| Crystal | Symmetry | Case | expt. | Functional | Calculated E<sub>g</sub> [eV] |
|---|---|---|---|---|---|
| Sn<sub>3</sub>ZnO<sub>4</sub> | Amm2 | - | - | GW (G0W0@r²SCAN) | 1.54 |
| Cu2Ga2SiGeSe8 | C2 | - | - | vdW-DF2 | 1.03 |
| Ti5PbSi2 | I4/mcm | on the lattice of Ti5GeSi2 | - | PBEsol | 0.00 |
| BaSr2FeO5 | Immm | spins alternating (110) planes | - | SCAN+rVV10 | 0.29 |
| CdSnO3 | R-3 | at 10 GPa | CdSnO3 (ilmenite, R-3) at ambient pressure: band gap 3.07 eV | GW (G0W0@r²SCAN) | 3.19 |
| Ag<sub>3</sub>Sn<sub>4</sub> | R-3m | - | - | vdW-DF2 | 0.00 |
| layered perovskite Sr2MoO4 | I4/mmm | +2% uniaxial strain along [001] | unstrained Sr2MoO4 (I4/mmm): band gap 0 eV (a metal, no gap) | HSE06 | 0.00 |
| Ca<sub>2</sub>CuO<sub>3</sub> (dicalcium cuprate) | Immm | - | band gap 1.7 eV (electron spectroscopy) | PBEsol+DMFT | 1.04 |
| Ca<sub>2</sub>Sn<sub>3</sub>O<sub>8</sub> | C2/m | - | - | PBEsol | 2.56 |
| ilmenite-type nickel titanium oxide | - | - | - | r²SCANh | 3.48 |
| Ti<sub>3</sub>MoGa<sub>2</sub> | Cmmm | - | - | HSE06 | 0.00 |
| Fe<sub>4</sub>RhPd<sub>3</sub> | P4/mmm | - | - | PBEsol+DMFT | 0.00 |
| Hf<sub>3</sub>NbC<sub>2</sub>Si<sub>2</sub> | P3m1 | uniaxial strain ε = +4.5% along [1-100] | - | LDA | 0.00 |
| AsF<sub>4</sub> | P1 | - | - | r²SCAN+rVV10 | 5.36 |
| Ru4Rh2NiAl7 | C2/m | at 12 GPa | - | SOGGA | 0.00 |
| Zr<sub>2</sub>SnSSe<sub>5</sub> | Cm | (001)-plane biaxial strain: -0.8% | - | r²SCANh | 0.76 |
| IrSb | P6<sub>3</sub>mc | - | - | LDA | 0.00 |
| Sc4N2Te3 | Pnma | -1.5% uniaxial strain along [100] | - | r²SCAN | 1.30 |
| YAP (yttrium orthoaluminate) | - | - | - | HSE06 | 7.36 |
| BeHgSnSe<sub>4</sub> | I-4 | - | - | HSE06 | 1.55 |
| Pd<sub>4</sub>B | R-3m | - | - | HSE06 | 0.00 |
| Co<sub>2</sub>IrNi<sub>3</sub>Ga<sub>2</sub> | P-4m2 | (001)-plane biaxial strain: -0.75% | - | r²SCAN | 0.00 |
| Fe4CoNi15 | P4/mmm | at 12 GPa | - | PBEsol | 0.00 |
| VPt<sub>4</sub>S<sub>6</sub>Se<sub>4</sub> | P3m1 | - | - | LDA | 0.00 |